DFT results

Task: estimate the DFT (PBEsol) result for PbPdRuZn in P4mm (+1.6% biaxial (001) strain at constant perpendicular cell length) (remark: without LO-TO splitting).
Answer: maximum zone-center phonon frequency (no LO-TO splitting) 176 cm^-1

Task: estimate the SevenNet-l3i5 (machine-learned potential) result for ordered Ge1.5Sn1.5N4 in R-3m (-1% isotropic strain within the (11-20) plane).
Answer: E(ε) − E(0) 2.744 meV per atom and mean in-plane normal stress in the tension-positive convention -3.732 GPa

Q: What does PET-OMat-S (machine-learned potential) give for Ba2F2Ni2OS2 in I4/mmm (remark: without LO-TO splitting)?
A: The maximum zone-center phonon frequency (no LO-TO splitting) is 414 cm^-1.

Task: estimate the r2SCAN meta-GGA result for HfO9Pb3Ti2 in Cmmm (remark: doubtful: it includes the strain energy of another functional's geometry).
Answer: formation energy -2.67 eV per atom

Q: What does DFT (PBE) give for YSc4N5 in C2/m (-4.5% biaxial strain in the (010) plane)?
A: The distance from Y to its farthest first-shell neighbor is 2.334 Å and the relative change in the (010) interplanar spacing is 2.460 %.

Task: estimate the DFT (PBE) result for N2TaW in P3m1 (+1.6% biaxial (0001) strain at constant perpendicular cell length).
Answer: D(E) averaged from about 0.2 eV below to about 0.2 eV above EF 0.635 states/eV per atom, E(ε) − E(0) 9.292 meV per atom and mean in-plane normal stress in the tension-positive convention 7.355 GPa

Q: What does DFT (PBE) give for rutile-type silicon dioxide (uniaxial strain ∥ [110]: -1.2%)?
A: The mean transverse strain ε_trans is 0.115 %.

Q: What does r²SCAN0 give for rhombohedral lanthanum aluminum oxide in R-3c (+1% isotropic strain within the (0001) plane)?
A: The computed min. direct gap is 6.721 eV.
Experiment gives unstrained LaAlO3 (R-3c) a band gap of 5.6 eV (single crystal, optical measurement).

Task: estimate the DFT (PBE) result for CSi7 in Cm.
Answer: volume 17.6 A^3/atom

Q: What does DFT (PBEsol) give for Ag6GaSb in Pmm2 (uniaxial strain ∥ [100]: -2.25%)?
A: The volume is 17.5 A^3/atom.

Q: What does HSE06 hybrid DFT give for B-niobia in C2/c?
A: The computed band gap is 3.97 eV.
In experiments on Nb2O5 (amorphous), the band gap is 3.4 eV.

Q: What does PET-OMAD-S+D3(BJ) (machine-learned potential) give for ZnS in P3m1?
A: The volume is 18.7 A^3/atom.
In the lab, ZnS (4-layer polytype, P63mc) shows a volume of 19.81 Å³/atom (diffraction).